Calculated properties

Within DFT (r2SCAN), Pa3AgO2N4 (#166) is found to have a bulk modulus B of 190 GPa.

Within DFT (r2SCAN), BeMgS2 (#92) is found to have a bulk modulus B of 68 GPa.

Within DFT (r2SCAN), V3Nb2Si (#194) is found to have a bulk modulus B of 198 GPa.

Be13Pd2Li3 (#187) was studied in DFT (PBEsol), where its bulk modulus B equals 107 GPa.

Within DFT (r2SCAN), BeMg2S3 (#44) is found to have a bulk modulus B of 69 GPa.

Within DFT (r2SCAN), BeCu2SiO4 (#7) is found to have a bulk modulus B of 149 GPa.

Bi2Ti2O7 (Fd-3m) was studied in DFT (r2SCAN), where its bulk modulus B equals 190 GPa.

Within DFT (r2SCAN), V4TiC5 (#166) is found to have a bulk modulus B of 310 GPa.

InNb4Ti2Zr (#99) was studied in r²SCAN+rVV10, where its bulk modulus B equals 128 GPa.

Within r²SCAN+U, W3Zn2O8 (#186) is found to have a bulk modulus B of 198 GPa.

MgMnF4 (P21/c) was studied in r²SCAN+U, where its bulk modulus B equals 97 GPa.

Ir3Co2Fe3 (#166) was studied in DFT (r2SCAN), where its bulk modulus B equals 236 GPa.

CdAu4P12 (#14) was studied in DFT (r2SCAN), where its bulk modulus B equals 77 GPa.

Within DFT (r2SCAN), LiNaK4P18 (#1) is found to have a bulk modulus B of 16 GPa.

Within r²SCAN+rVV10, WCu2Te4 (#121) is found to have a bulk modulus B of 26 GPa.

As measured, GaTe (C2/m) has a bulk modulus of 30 GPa (lattice constants under pressure). Within r²SCAN+rVV10, monoclinic gallium telluride (#12) is found to have a bulk modulus B of 24 GPa.

Within r²SCAN+U, alpha-MnSe (Fm-3m) is found to have a bulk modulus B of 71 GPa.

Within DFT (r2SCAN), ScBe2C2 (P-3m1) is found to have a bulk modulus B of 184 GPa.

Sr14Ge11N6 (#31) was studied in r²SCAN+rVV10, where its bulk modulus B equals 52 GPa.

Within r²SCAN+rVV10, NaAsSeS (#6) is found to have a bulk modulus B of 28 GPa.

IrMgAs (#12) was studied in r²SCAN+rVV10, where its bulk modulus B equals 118 GPa.

Within DFT (r2SCAN), Zn2GeSe4 (I-42m) is found to have a bulk modulus B of 41 GPa.

V2BC (#63) was studied in DFT (r2SCAN), where its bulk modulus B equals 282 GPa.

Ga8PdSc2 (#123) was studied in DFT (r2SCAN), where its bulk modulus B equals 90 GPa.